SrBaRu2O6 [Fm-3m] by DFT (PBE) → volume 13 Å³/atom
KBiHf<sub>2</sub>O<sub>6</sub> [Amm2, no. 38], external pressure of 10 GPa by DFT (PBEsol) → volume 13 Å³/atom
AgFeF<sub>4</sub> [Cmmm, no. 65], -1% uniaxial strain parallel to [100] by DFT (PBEsol) → volume 14 Å³/atom
WTi<sub>3</sub>O<sub>8</sub> [Cmmm, no. 65] by RPBE → volume 11 Å³/atom
Zn<sub>2</sub>SSe [Pmn2<sub>1</sub>, no. 31], biaxial ε<sub>∥</sub> = +0.8%, (010) plane by PBE+D3(BJ) → volume 21 Å³/atom
Cd3SeTe2 [I-4m2], +0.8% biaxial strain in the (001) plane by bond-order (force field) → volume 32 Å³/atom
CuGaAsCl [I2<sub>1</sub>2<sub>1</sub>2<sub>1</sub>, no. 24], biaxial ε<sub>∥</sub> = -1.6%, (100) plane by DFT (PBE) → volume 23 Å³/atom
Pb3SnTi2O9 [Cm], -0.5% uniaxial strain along [010] by r2SCAN+SOC (remark: doubtful: the cell isn't fully relaxed) → volume 13 Å³/atom
SrCaRu<sub>2</sub>O<sub>6</sub> [I-42m, no. 121], biaxial ε<sub>∥</sub> = +1%, (001) plane by DFT (PBE) → volume 12 Å³/atom
Zn<sub>4</sub>S<sub>2</sub>SeTe [Pmm2, no. 25] by MACE-MPA-0 (machine-learned potential) → volume 23 Å³/atom
VTaC<sub>2</sub> [P4/mmm, no. 123] by PET-OMat-S (machine-learned potential) → volume 10 Å³/atom
Ta<sub>3</sub>NbSi<sub>4</sub>C<sub>8</sub> [I-4m2, no. 119] by PET-OMAD-S (machine-learned potential) → volume 12 Å³/atom
CoNi2Si6 [P-3m1], -1.5% biaxial strain in the (0001) plane by DFT (PBE) → volume 13 Å³/atom
Cu4SiCO6 [C2], at 4 GPa by RPBE → volume 14 Å³/atom
face-centered cubic rhodium, external pressure of 9 GPa by LAK → volume 14 Å³/atom; vs experiment: Rh (Fm-3m) at ambient pressure: volume 13.75 Å³/atom (diffraction)
ScAg<sub>2</sub> [P6/mmm, no. 191], external pressure of 3 GPa by r2SCAN meta-GGA → volume 18 Å³/atom
LiMoC<sub>2</sub> [R-3m, no. 166] by r2SCAN meta-GGA → volume 11 Å³/atom
HgCoOSe [P3m1, no. 156] by DFT (PBEsol) (remark: not the ground state) → volume 17 Å³/atom
WSSe [R3m, no. 160] by GFN1-xTB (tight binding) → volume 18 Å³/atom
CdZn5SeTe5 [P3m1], +2.4% biaxial strain in the (11-20) plane by PET-OMAD-S (machine-learned potential) → volume 29 Å³/atom
fcc iridium [Fm-3m, no. 225] by r2SCAN+rVV10 → volume 14 Å³/atom; vs experiment: volume 14.15 Å³/atom (diffraction)
FeB-type titanium monosilicide, -1% uniaxial strain parallel to [001] by DFT (PBEsol) → volume 14 Å³/atom
FeIr2Ni [P4/mmm] by PET-OMat-S (machine-learned potential) (remark: not the ground state) → volume 13 Å³/atom
Sn<sub>2</sub>GeSiO<sub>6</sub> [R3, no. 146] by SevenNet-l3i5 (machine-learned potential) → volume 15 Å³/atom
YScInN<sub>3</sub> [P3m1, no. 156] by r2SCAN meta-GGA → volume 13 Å³/atom
LiAg<sub>2</sub>Ge [Fm-3m, no. 225] by PW91 → volume 17 Å³/atom; vs experiment: volume 15.82 Å³/atom (diffraction)
PdAu<sub>4</sub> [C2/m, no. 12], biaxial ε<sub>∥</sub> = +3%, (010) plane by MACE-MPA-0 (machine-learned potential) → volume 18 Å³/atom
WMo<sub>3</sub>N<sub>4</sub> [P6<sub>3</sub>mc, no. 186] by AM05 → volume 10 Å³/atom
HfVO4 [I-4m2], no spin by DFT (PBEsol) → volume 12 Å³/atom
Bi<sub>2</sub>CrIrO<sub>6</sub> [P4mm, no. 99] by DFT (PBEsol) → volume 12 Å³/atom
Hf<sub>2</sub>CN [R-3m, no. 166], biaxial ε<sub>∥</sub> = +2%, (11-20) plane by PET-MAD-S 1.6 (machine-learned potential) → volume 12 Å³/atom
GeTa4C4Sn [P3m1] by DFT (PBEsol) → volume 16 Å³/atom